Computed values

CoLaH6 (R-3m)
functional: GGA-PBEsol
volume: 8 Å³/atom

BaSrAg2Ge6 (Amm2)
functional: PET-OMAD-S (machine-learned potential)
transverse speed of sound in a polycrystal: 1.964 km/s
elastic Debye temperature: 234.0 K

AgPtCoSc (Pmmm)
functional: LDA
density of states within about 0.4 eV of the Fermi level: 0.894 states/eV per atom
spin polarisation near the Fermi level: -66.24 %
largest spin moment on one atom: 0.831 μB

rhombohedral BiFeO3 (R3c), -1.5% uniaxial strain along [0001]
functional: PBEsol+U
largest spin moment on one atom: 4.267 μB
experiment: unstrained BiFeO3 (rhombohedrally distorted perovskite, R3c): ordered moment = 4.11 μB (single crystal, for Fe)

Al2GaN3 (P3m1), under 3 GPa pressure
functional: GGA-PBEsol
remark: without LO-TO splitting
highest zone-center phonon frequency: 786 cm-1

MgLaNO (Pmc21)
functional: GGA-PBEsol
remark: doubtful
static dielectric constant: 16

SrPdBr6 (R-3)
functional: PET-MAD-S 1.6+D3(BJ) (machine-learned potential)
elastic constant C44: 12.33 GPa
Poisson's ratio (Hill average): 0.347
longitudinal speed of sound in a polycrystal: 2.982 km/s
transverse speed of sound in a polycrystal: 1.442 km/s
elastic Debye temperature: 155.8 K

Sn2Ir2Zn (P-3m1)
functional: r²SCAN
remark: without LO-TO splitting
highest zone-center phonon frequency: 193 cm-1

Ta2O5 (Pmmn)
functional: r²SCAN
lattice constant a: 3.836 Å
lattice constant b: 13.01 Å
lattice constant c: 3.875 Å
density: 7.590 g/cm³
experiment: Ta2O5 (α, tetragonal): density = 8.53 g/cm³ (X-ray)

TaNbSi2C4 (P3m1), -3% biaxial strain in the (10-10) plane
functional: LDA
energy relative to the unstrained cell: 30.85 meV/atom
mean in-plane stress, positive in tension: -14.33 GPa

AuLaGe2 (R-3m)
functional: r2SCAN+rVV10
volume: 22 Å³/atom

CuCsC2 (P42/mmc), +0.75% strain applied along the [110] axis
functional: GGA-PBEsol
lowest optical phonon at the zone centre (negative if imaginary): 28.18 cm⁻¹
mean electronic relative permittivity: 3.784
long-wavelength refractive index (mean over directions): 1.945